[r²SCAN+rVV10] Rb2NiBr6 (P2/m): atomic volume = 32.9 Å³ per atom
[r2SCAN meta-GGA] VAg2LiS4 (P-42m): ΔE_f = -0.68 eV/atom
[r²SCAN+U] Ti2Ni3O8 (C2/m): highest magnetic moment on any atom = 1.67 μ_B, saturation magnetization = 0.00 T, energy advantage of parallel spin alignment over the best alternative arrangement = -90 meV per magnetic atom
[DFT (PBE)] Sr2NO6H3 (P-62m): atomic volume = 11.6 Å³ per atom; vs lab value: volume = 11.20 Å³/atom (293 K, diffraction)
[HSEsol] YHSe (P63/mmc): net magnetic moment μ = 0.00 μ_B/atom
[DD-r²SCANH with spin-orbit coupling] Na2Zn(PO4)(OH) (P21/c): calculated band gap = 8.19 eV
[HSE06 hybrid DFT] Ba2ThO4 (I4/mmm): calculated minimum direct band gap = 4.47 eV, theoretical density = 6.73 g/cc, energy above the convex hull of competing phases = 79 meV/atom
[r2SCAN meta-GGA] Eu2(CN2)Cl2 (C2/m): ΔE_f = -1.76 eV/atom